DFT results

Compound & Space group & System & Theory & Remark & Result & experimental value \\
\hline
SiO$_2$ & P1, triclinic & - & HSE06 & - & calculated maximum gap around the Fermi energy 7.467 eV; calculated E$_{LUMO}$ − E$_{HOMO}$ 7.467 eV & SiO2 (amorphous): band gap 8.9 eV (approximate) \\
anatase-type SnO2 & I41/amd & Pd substituting for Sn, 1 in 10 & HSE06@PBE & - & calculated maximum gap around the Fermi energy 2.855 eV; calculated E$_{LUMO}$ − E$_{HOMO}$ 2.855 eV & undoped SnO2 (rutile, P42/mnm): band gap 3.54 eV (298 K, direct) \\
Ta2O5 & Cmmm & N substituting for O (site 3 of 3), 5% N & HSE06@PBE & doubtful & calculated maximum gap around the Fermi energy 2.455 eV & undoped Ta2O5 (phase not stated): band gap 4.0 eV \\
MgZnO$_2$ & Cm, monoclinic & - & AM05 & - & calculated maximum gap around the Fermi energy 2.091 eV; calculated E$_{LUMO}$ − E$_{HOMO}$ 2.091 eV & Mg0.5Zn0.5O (alloy): band gap 4.5 eV (film, metastable solid solution) \\
MgZn$_5$O$_6$ & P3m1, trigonal & - & rSCAN & - & calculated maximum gap around the Fermi energy 1.498 eV; calculated E$_{LUMO}$ − E$_{HOMO}$ 1.498 eV & - \\
anti-CdCl2-type Cs$_2$O & - & - & PBE0@PBE & - & calculated maximum gap around the Fermi energy 3.009 eV; calculated E$_{LUMO}$ − E$_{HOMO}$ 3.009 eV & band gap 2.0 eV \\
ScInAl$_2$N$_4$ & P2/m, monoclinic & neutral Sc on the Al site (Sc$_{Al}$) (site 1 of 2), supercell size: 32 atoms & HSEsol & - & calculated maximum gap around the Fermi energy 2.903 eV; calculated E$_{LUMO}$ − E$_{HOMO}$ 2.903 eV & - \\
SnGe2SiO8 & Pmmm & - & PBE & - & calculated maximum gap around the Fermi energy 1.183 eV; calculated E$_{LUMO}$ − E$_{HOMO}$ 1.183 eV & - \\
Cs$_2$MnTe$_2$ & C2/c, monoclinic & neutral missing Te atom (v$_{Te}$), supercell size: 30 atoms & HSEsol & - & calculated maximum gap around the Fermi energy 1.745 eV; calculated E$_{LUMO}$ − E$_{HOMO}$ 1.745 eV; net spin magnetisation per cell 0.000 μB; largest atomic spin magnetic moment 4.529 μB & - \\
sylvite (KCl) & - & - & HSE06@PBE & - & calculated maximum gap around the Fermi energy 6.477 eV; calculated E$_{LUMO}$ − E$_{HOMO}$ 6.477 eV & band gap 8.4 eV (direct) \\
tetragonal barium tetrafluorostannate & - & - & SCAN & - & calculated maximum gap around the Fermi energy 3.874 eV; calculated E$_{LUMO}$ − E$_{HOMO}$ 3.874 eV & - \\
GaAl2As3 & P3m1 & - & PBE & - & calculated maximum gap around the Fermi energy 1.098 eV; calculated E$_{LUMO}$ − E$_{HOMO}$ 1.098 eV & - \\
Hf$_2$ZrGeO$_8$ & P2/m, monoclinic & neutral Zr on the Hf site (Zr$_{Hf}$), supercell size: 24 atoms & PBEsol & - & calculated maximum gap around the Fermi energy 2.523 eV; calculated E$_{LUMO}$ − E$_{HOMO}$ 2.523 eV & - \\
GeBiSbTe4 & - & B substituting for Ge in a sheet, 1 in 4 & PBEsol & - & calculated maximum gap around the Fermi energy 0.611 eV; calculated E$_{LUMO}$ − E$_{HOMO}$ 0.000 eV & - \\
MnP2GeSe6 & - & sheet & HSE06 & - & calculated maximum gap around the Fermi energy 2.112 eV; calculated E$_{LUMO}$ − E$_{HOMO}$ 2.112 eV; largest atomic spin magnetic moment 4.418 μB & - \\
monoclinic WO$_3$ & P2$_1$/c, monoclinic & neutral missing O atom (v$_{O}$) (site 6 of 6), supercell size: 32 atoms & r2SCAN & doubtful & calculated maximum gap around the Fermi energy 1.652 eV & WO3 (P21/c): band gap 2.6 eV (n-type) \\
Sr$_2$Ca$_2$Sb$_2$O & Imm2, orthorhombic & neutral Sr on the Ca site (Sr$_{Ca}$) (14-fold site), supercell size: 35 atoms & PBE & - & calculated maximum gap around the Fermi energy 0.905 eV; calculated E$_{LUMO}$ − E$_{HOMO}$ 0.905 eV & - \\
W3MoS8 & Pmm2 & Se substituting for S (site 1 of 4), 1 in 16 & HSE06@PBE & - & calculated maximum gap around the Fermi energy 1.317 eV; calculated E$_{LUMO}$ − E$_{HOMO}$ 1.317 eV & Mo0.25W0.75S2 (alloy, P63/mmc): optical gap 1.9 eV (1 layer, reflectance contrast at room temperature) \\
SnGeSi$_{14}$ & P$\bar{4}$2m, tetragonal & - & PBE0 & - & calculated maximum gap around the Fermi energy 1.560 eV; calculated E$_{LUMO}$ − E$_{HOMO}$ 1.560 eV & - \\
PbSi4Ge5 & I-4 & neutral O interstitial, 30-atom cell & PBEsol & - & calculated maximum gap around the Fermi energy 0.297 eV; calculated E$_{LUMO}$ − E$_{HOMO}$ 0.297 eV & - \\
CrO$_3$ & Ama2, orthorhombic & neutral missing O atom (v$_{O}$) (site 3 of 3), supercell size: 32 atoms & LDA & - & calculated maximum gap around the Fermi energy 1.067 eV; calculated E$_{LUMO}$ − E$_{HOMO}$ 0.019 eV & undoped CrO3 (Ama2): optical gap 2.0 eV (crystalline) \\
Sc2InGaO6 & P-3m1 & neutral O vacancy (next to 3 Ga and 1 Sc), 30-atom cell & PBEsol & - & calculated maximum gap around the Fermi energy 1.502 eV; calculated E$_{LUMO}$ − E$_{HOMO}$ 1.502 eV & - \\
WMoSe$_4$ & P$\bar{6}$m2, hexagonal & Nb-for-Mo substitution (Nb$_{Mo}$), 1 in every 4 substituted & HSE06 & - & calculated maximum gap around the Fermi energy 0.996 eV; calculated E$_{LUMO}$ − E$_{HOMO}$ 0.000 eV & Mo0.5W0.5Se2 (monolayer, P63/mmc): optical gap 1.57 eV (monolayer, 300 K, photoluminescence) \\
monoclinic HfO$_2$ & P2$_1$/c, monoclinic & N-for-O substitution (N$_{O}$) (3-fold site), 6.25% N-doped & HSE06@PBE & - & calculated maximum gap around the Fermi energy 2.732 eV; calculated E$_{LUMO}$ − E$_{HOMO}$ 2.196 eV; net spin magnetisation per cell 1 μB; largest atomic spin magnetic moment 0.253 μB & undoped HfO2 (P21/c): band gap 5.9 eV \\